Simulation summary

Measurements on SnTe (Fm-3m) find a = 6.327 Å (β, cubic). MS2 predicts that rock-salt tin(II) telluride (Fm-3m) has a cell parameter a of 6.344 Å.

rVV10 predicts that BaZnOS (barium zinc oxysulfide) (Cmcm) has an E_form of -1.95 eV/atom.

As measured, TiN (Fm-3m) has a longitudinal speed of sound of 9.4 km/s (Brillouin scattering), a transverse speed of sound of 5.72 km/s (Brillouin scattering) and a Debye temperature of 636 K (rock-salt (B1)). r2SCAN+D4 predicts that TiN (titanium nitride) has a longitudinal sound velocity of 10.3 km/s, a transverse acoustic velocity of 6.16 km/s and a Debye characteristic temperature of 960 K.

DFT-HSE06 predicts that the sodium boride NaB15 (Imma) (on the r2SCAN structure) has a calculated lowest direct bandgap of 0.46 eV.

Experimentally, LuCd4O(BO3)3 (Cm) has a volume of 11.77 Å³/atom (293 K, diffraction). DFT-PBEsol predicts that LuCd4O(BO3)3 (Cm) has a V/N of 11.6 Å3/atom.

r2SCAN+rVV10 predicts that CeNi2Al3 intermetallic (P6/mmm) has a cohesive energy per atom of 4.83 eV/atom.

Experiment gives CaF2 (Fm-3m) a highest zone-centre phonon of 323 cm⁻¹ (fluorite, single crystal, 300 K, Raman spectroscopy). PBE0 gives cubic calcium fluoride (remark: without LO-TO splitting) a highest-frequency Γ mode without LO–TO splitting of 318 cm-1.

Experiment gives CsAuI3 (I4/mmm) a = 8.284, c = 12.092 Å (tetragonal distorted perovskite, powder X-ray diffraction). DFT-HSE06 gives tetragonal CsAuI3 perovskite (I4/mmm) a cell parameter a of 8.454 Å and a c of 12.503 Å.

Experiment gives Tl3TaS4 (I-43m) a volume of 28.20 Å³/atom (diffraction). revPBE+D3 gives Tl3TaS4 (I-43m) (remark: D3 may have made this false) a V/N of 28.0 Å3/atom.

In the lab, ZnS (F-43m) shows a C44 of 46.2 GPa (cubic ZnS structure). rev-vdW-DF2 gives sphalerite (zinc sulphide) an elastic constant C33 of 99.4 GPa, an elastic constant C44 of 46.4 GPa and an elastic constant C66 of 46.4 GPa.

LAK predicts that the thorium selenide Th2Se5 (Pbcn) has an E_form of -1.70 eV/atom.

Experiment gives MoO3 (orthorhombic alpha-MoO3, Pnma) a smallest direct gap of 3.2 eV (nanostructure, diffuse reflectance spectroscopy). evGW0 predicts that α-molybdenum(VI) oxide (on the r2SCAN+rVV10 structure) has a calculated lowest direct bandgap of 4.86 eV.

DFT-r2SCAN predicts that rock-salt LaS (Fm-3m) (remark: the same as without the splitting, since it is a metal in r²SCAN) has a highest zone-centre mode frequency (LO/TO splitting included) of 258 cm-1.

r2SCAN+D3 predicts that MnGeO3 (Pbca) (remark: D3 may have made this false) has an E_form of -1.93 eV/atom.

Experiment gives NdVO4 (I41/amd) a = 7.331, c = 6.436 Å (powder). revPBE gives zircon-type neodymium vanadate a cell parameter a of 7.490 Å and a c of 6.493 Å.

As measured, LiCl (Fm-3m) has a highest zone-centre phonon of 201 cm⁻¹ (film, far-infrared transmission). DFT-HSE06 gives rock-salt LiCl (Fm-3m) (remark: without LO-TO splitting) a highest-frequency Γ mode without LO–TO splitting of 175 cm-1.

Measurements on Na2Ti6O13 (C2/m) find a band gap of 3.5 eV (powder). PBE0 predicts that Na2Ti6O13 (sodium hexatitanate) (C2/m) has a calculated band gap of 5.47 eV.

Experiment gives KBO2 (R-3c) a formation enthalpy of -981.6 kJ/mol, or -2.543 eV/atom (298.15 K). DFT-r2SCAN predicts that KBO2 (R-3c) has an E_form of -2.46 eV/atom.

In experiments on LaFeO3 (Pnma), the ordered moment is 4.6 μB (orthorhombic perovskite, for Fe). B3LYP gives orthorhombic lanthanum ferrite (Pnma) a μ_spin(Fe) of 3.92 μ_B.

As measured, As2S3 (P21/c) has a formation enthalpy of -91.6 kJ/mol (orpiment, 298.15 K). r2SCAN+rVV10 gives orpiment (arsenic(III) sulfide) an E_form of -0.17 eV/atom.

Experiment gives LuAg2 (I4/mmm) a = 3.628, c = 9.113 Å (MoSi2 type). BEEF-vdW gives LuAg2 intermetallic (I4/mmm) a cell parameter a of 3.707 Å and a c of 9.309 Å.

rev-vdW-DF2 predicts that L21 Ru2TiSn has a cell parameter a of 6.259 Å.

When ZrW2O8 (P213) is measured, a = 9.155 Å (302 K, diffraction). BEEF-vdW predicts that cubic zirconium tungstate (P213) has a cell parameter a of 9.308 Å.

Experimentally, K2Mo2O7 (P-1) has a volume of 15.79 Å³/atom (diffraction). PBE+U gives K2Mo2O7 (P-1) a V/N of 17.1 Å3/atom.